How well do first-principles methods describe UGa3 (Pm-3m)?

Band gap
- calculated, LDA: 0.00 eV
- calculated, PBEsol: 0.00 eV
- calculated, r2SCAN+SOC: 0.00 eV
- calculated, HISS: 0.00 eV
- calculated, HSE06: 0.00 eV
- calculated, r²SCAN: 0.00 eV
- lab: 0 eV (a metal, no gap)